Simulation summary

With r²SCAN, we obtain for the gallium chromium titanium selenide GaCr$_{3}$TiSe$_{8}$ (#160) a cell volume per atom of 21.9 Å³ per atom.
With r²SCAN, we obtain for CaPuO$_{2}$I (#11) a cell volume per atom of 23.1 Å³ per atom.
With r²SCAN, we obtain for Nb2AuSn (P4/mmm) a cell volume per atom of 18.4 Å³ per atom.
With r²SCAN, we obtain for the rubidium silver copper fluoride Rb$_{4}$AgCu$_{3}$F$_{12}$ (#139) a cell volume per atom of 14.6 Å³ per atom.
Calculations on intermetallic Mn$_{2}$Fe$_{2}$Ru (#12) with r²SCAN yield a cell volume per atom of 12.9 Å³ per atom.
With r²SCAN, we obtain for the zirconium titanium nitride Zr$_{3}$TiN$_{4}$ (#221) a cell volume per atom of 11.5 Å³ per atom.
Calculations on Cs$_{3}$OCl (#62) with r²SCAN+rVV10 yield a cell volume per atom of 33.2 Å³ per atom. As measured, it has a volume of 34.30 Å³/atom (diffraction).
Calculations on the yttrium oxide Y$_{2}$O$_{3}$ (#61) with r²SCAN yield a cell volume per atom of 14.3 Å³ per atom. Measurements on Y2O3 (Ia-3) find a volume of 14.90 Å³/atom (295 K, diffraction).
With r²SCAN+rVV10, we obtain for Ag3NpCl8 (R-3m) a cell volume per atom of 25.3 Å³ per atom.
With r²SCAN+rVV10, we obtain for Ba6BiP3 (P21/m) a cell volume per atom of 40.1 Å³ per atom.
Calculations on intermetallic Mg$_{3}$RhCu$_{2}$ (#123) with r²SCAN yield a cell volume per atom of 15.1 Å³ per atom.
Calculations on La$_{4}$Ge$_{2}$SeS (#10) with r²SCAN+rVV10 yield a cell volume per atom of 29.0 Å³ per atom.